With r²SCAN, we obtain for Na6CdCl8 (Fm-3m, #225) an average volume per atom of 23.5 Å3/atom.

Calculations on Rb2LiYF6 (Fm-3m, #225) with r²SCAN yield an average volume per atom of 15.5 Å3/atom.

Calculations on MnNiGe (F-43m) with PBEsol yield an average volume per atom of 13.8 Å3/atom.

With r2SCAN+D4, we obtain for Ge3Mo4Se11 (P3, #143) an average volume per atom of 24.2 Å3/atom.

With r²SCAN, we obtain for Nb3AuH3 (Pm-3n, #223) an average volume per atom of 11.3 Å3/atom.

Calculations on Er3Rh5Al2 (R-3m, #166) with r²SCAN yield an average volume per atom of 16.8 Å3/atom.

Calculations on Cr2F5 (Cmmm, #65) with r2SCAN+U yield an average volume per atom of 34.5 Å3/atom. When Cr2F5 (C2/c) is measured, the volume is 12.85 Å³/atom (diffraction).

With HSEsol, we obtain for LuHSe (P6_3/mmc, #194) an average volume per atom of 15.2 Å3/atom.